Computed values

According to DFT-r2SCAN, rhombohedral RbTa(BO3)2 (space group R-3c) has a bulk modulus of 61 GPa.

At the r²SCAN+U with independent particles and HSE06's gap, where absorption reaches 1 per μm level, hexagonal VO2 (space group P-62c) (gap: HSE06, wavelength: 589, thickness: 500) (remark: by direct transitions alone, 0.13 eV above the indirect gap) shows a photon energy at which absorption reaches 1 per μm of 2.87 eV.

According to DFT-r2SCAN, trigonal Sc4Hf3Os5 (space group P3m1) has a density of 13.11 g/cm³, an energy above competing phases of 62 meV/atom, a cohesive energy of 6.87 eV/atom and a states at Fermi level of 0.34 per eV per atom.

According to r²SCAN+U+rVV10, CaFe2Br6 (space group Pnnm) has a calculated band gap of 2.89 eV.

According to DFT-r2SCAN, rhombohedral NiMnSe2 (space group R3m) has a density of 5.15 g/cm³, a cohesive energy of 3.78 eV/atom and a states at Fermi level of 0.462 per eV per atom.

According to DFT-PBE, trigonal YCuTe2 (space group P3m1) has a formation energy of -0.90 eV/atom.

According to DFT-r2SCAN, tetragonal Sr2FeO4 (space group I4/mmm) (remark: the magnetic order is undecided) has a magnetic moment of 0.54 μB/atom.

According to DFT-r2SCAN, RbK2RhF6 (space group R3) has a formation energy of -2.62 eV/atom.

At the r²SCAN+U level, Mn3CrO8 (space group P1) shows a lead of parallel spins over the best other order of -14 meV per magnetic atom.

According to DFT-r2SCAN, orthorhombic UNiBe (space group Pnma) has a volume of 15.0 Å³/atom.

At the DFT-r2SCAN level, monoclinic Ca2Zr3O8 (space group Pm) shows a formation energy of -3.58 eV/atom.

According to DFT-PBE, PtSnSe (space group Pca21) has a density of 10.12 g/cm³, an energy above competing phases of -81 meV/atom and a cohesive energy of 4.34 eV/atom.

Measurements on DyI3 (R-3) find a formation enthalpy of -620.5 kJ/mol (298 K). According to rev-vdW-DF2, trigonal DyI3 (space group P-31m) has a formation energy of -1.41 eV/atom.

At the DFT-r2SCAN level, tetragonal LiZn2AlS4 (space group P-42m) shows a volume of 19.4 Å³/atom.

According to DFT-PBE, orthorhombic BaHo2NiO5 (space group Immm) has a formation energy of -2.71 eV/atom.

Experiment gives CdIn2Se4 (P-42m) a band gap of 1.55 eV (photocurrent spectral response in a photoelectrochemical cell). According to DFT-HSE06, α-CdIn2Se4 has a calculated band gap of 1.78 eV.

Experiment gives ZnMoO4 (P-1) a volume of 14.27 Å³/atom (diffraction). According to DFT-r2SCAN, trigonal ZnMoO4 (space group P3121) has a volume of 17.7 Å³/atom.

According to DFT-PBE, trigonal EuGe2 (space group P-3m1) has a volume of 24.0 Å³/atom.

According to DFT-r2SCAN, orthorhombic Na2H2S3O10F2 (space group P21212) has an electronic permittivity by r2SCAN of 2.09.

At the DFT-HSE06 level, monoclinic Li2CO3 (space group Cm) shows a magnetic moment of 0.00 μB/atom.

At the DFT-PBE level, orthorhombic BeSiN2 shows a magnetic moment of 0.00 μB/atom.

According to PBE linear response, mean field, LiMnNiSi (space group F-43m) (transition: Curie) has a mean-field Curie temperature by linear response of 1255 K.

According to r²SCAN+rVV10, LiC6Br (space group P-6m2) has a magnetic moment of 0.00 μB/atom.

According to r²SCANh, cubic Cu3PS4 (space group P-43m) has a magnetic moment of 0.00 μB/atom.

According to r²SCAN+rVV10, BiIn2Te2 (space group R-3m) has a volume of 35.8 Å³/atom.

Experimentally, GdNi2B2C (I4/mmm) has a saturation moment per atom of 1.2 μB (single crystal, in a saturating field, 1.5 K, extraction magnetometry). At the DFT-r2SCAN level, tetragonal GdNi2B2C (space group I4/mmm) shows a magnetic moment of 1.22 μB/atom.

According to r²SCAN+rVV10, BOF (space group P212121) has a density of 2.23 g/cm³, an energy above competing phases of 14 meV/atom and a cohesive energy of 6.11 eV/atom.

According to DFT-PBE, monoclinic BaTm2O4 (space group P21/m) has a density of 7.19 g/cm³ and an energy above competing phases of 28 meV/atom.

According to derived from the RPA on formation and cohesion (on PBEsol's orbitals), MgNi2Sn (space group Fm-3m) has a formation energy per Mg atom by the RPA of -1.23 eV.

At the DFT-HSE06 level, triclinic BeVO2(AsO4) (space group P1) shows a calculated band gap of 4.86 eV.

At the DFT-r2SCAN level, orthorhombic CeRh3Si2 (space group Imma) shows a calculated band gap of 0.00 eV.

At the r²SCAN+rVV10 level, monoclinic Bi2MnO3F3 (space group Pc) shows a largest atomic moment of 3.17 μB, a magnetisation of 0.00 T and a lead of parallel spins over the best other order of -1 meV per magnetic atom.